With BKS (force field), we obtain for α-cristobalite silica in P4₁2₁2, No. 92 (+1% uniaxial strain along [110]) a volume of 13.3 Å³ per atom. Experiment gives unstrained SiO2 (P41212) a volume of 14.40 Å³/atom (338 K, diffraction).
Calculations on B2NAs in P-4m2 (-1.5% uniaxial strain along [001]) with rVV10 yield a volume of 9.8 Å³ per atom.
Calculations on WMo₂CrN₄ in P3̄m1, No. 164 with SevenNet-0 (machine-learned potential) yield a volume of 9.9 Å³ per atom.
With DFT (LDA), we obtain for cubic antiperovskite Na₃OCl (-2% biaxial strain in the (111) plane) a volume of 16.5 Å³ per atom. Experimentally, unstrained Na3OCl (Pm-3m) has a volume of 18.18 Å³/atom (diffraction).
Calculations on InGaAlP3 in P3m1 with PET-OMat-S (machine-learned potential) yield a volume of 22.6 Å³ per atom.
With DFT (PBEsol), we obtain for Pt₃PdGeSi₃ in Pm, No. 6 (+2% uniaxial strain along [010]) a volume of 15.2 Å³ per atom.
Calculations on Hg3Cd4SeTe6 in Cm with PBE+D3 yield a volume of 34.2 Å³ per atom.
Calculations on HfSi₅C₄Ge₂ in Pmm2, No. 25 (-1.6% biaxial strain in the (100) plane) with DFT (PBE) yield a volume of 14.2 Å³ per atom.
With PBE+U, we obtain for EuCrSi₃ in P6₃mc, No. 186 a volume of 17.3 Å³ per atom.
With DFT (LDA), we obtain for VTa2NbC4 in Pmm2 a volume of 10.3 Å³ per atom.
Calculations on B20 ruthenium monosilicide (at 6 GPa) with DFT (r2SCAN) yield a volume of 12.7 Å³ per atom.
Calculations on ordered AuGa₀.₅Al₁.₅ in Pmmm, No. 47 (at 3 GPa) with PET-OMAD-S (machine-learned potential) yield a volume of 18.1 Å³ per atom.
Calculations on Cu2Cd2N in P4/mmm with PET-OMat-S (machine-learned potential) yield a volume of 16.3 Å³ per atom.
Calculations on Ge₂BiSb₃Te₈ in Pm, No. 6 with rev-vdW-DF2 yield a volume of 31.6 Å³ per atom.
Calculations on BAl2P2As in Imm2 with PET-OMAD-S (machine-learned potential) yield a volume of 17.9 Å³ per atom.
With DFT (PBE), we obtain for BaCo₂As₂ in I4/mmm, No. 139 a volume of 20.3 Å³ per atom.
Calculations on TlScO₂ in R3̄m, No. 166 with PET-OMat-S (machine-learned potential) yield a volume of 15.0 Å³ per atom.
With vdW-DF-cx, we obtain for MgCdSSe in P3m1, No. 156 (-2.4% biaxial strain in the (10-10) plane) a volume of 25.6 Å³ per atom.
Calculations on La2AgCuAs4 in P-4m2 with MACE-MPA-0 (machine-learned potential) yield a volume of 21.9 Å³ per atom.
With DFT (PBEsol), we obtain for ordered Ge₀.₈₇₅Sn₀.₁₂₅ in P3m1, No. 156 a volume of 24.3 Å³ per atom.
With PBE+D3(BJ), we obtain for Cd₃In in Immm, No. 71 (-0.8% uniaxial strain along [100]) a volume of 23.3 Å³ per atom.
With DFT (PBEsol), we obtain for ordered In₀.₇₅Al₀.₂₅N in Cm, No. 8 (+1.5% biaxial strain in the (001) plane) a volume of 14.4 Å³ per atom.
With PET-OMAD-S+D3(BJ) (machine-learned potential), we obtain for InAlPSb in Pmm2, No. 25 (-3% uniaxial strain along [001]) a volume of 25.9 Å³ per atom.
With CHGNet 0.3.0 (machine-learned potential), we obtain for L12 Pt3Mn in Pm-3m a volume of 15.2 Å³ per atom. Experimentally, it has a volume of 14.83 Å³/atom (diffraction).
With DFT (PBE), we obtain for Mn₂AuZn in P4/mmm, No. 123 (+2.25% uniaxial strain along [110]) (remark: not the ground state) a volume of 15.5 Å³ per atom.
With DFT (PBEsol), we obtain for Mg2SbBr in P-6m2 a volume of 29.5 Å³ per atom.
Calculations on cubic strontium titanate in Pm3̄m, No. 221 (-1.2% uniaxial strain along [111]) with rigid-ion Morse (force field) yield a volume of 12.0 Å³ per atom. In experiments on unstrained SrTiO3 (Pm-3m), the volume is 11.91 Å³/atom (diffraction).
Calculations on BaCdSbF in P4/nmm, No. 129 with DFT (PBEsol) yield a volume of 25.0 Å³ per atom. In experiments on BaCdSbF (P4/nmm), the volume is 25.53 Å³/atom (200 K, diffraction).
Calculations on HfTaNb₂N₄ in C2/m, No. 12 (-1% uniaxial strain along [100]) with PET-OMat-S (machine-learned potential) yield a volume of 11.2 Å³ per atom.
Calculations on Ba₂HfZrP₄ in P4mm, No. 99 (-1% biaxial strain in the (001) plane) with DFT (PBEsol) yield a volume of 27.2 Å³ per atom.
With rev-vdW-DF2, we obtain for ordered SnSe₀.₂₅Te₁.₇₅ in P3m1, No. 156 a volume of 31.0 Å³ per atom.
Calculations on HfWO₄ in Cmmm, No. 65 (-2% uniaxial strain along [001]) with DFT (PBE) yield a volume of 12.1 Å³ per atom.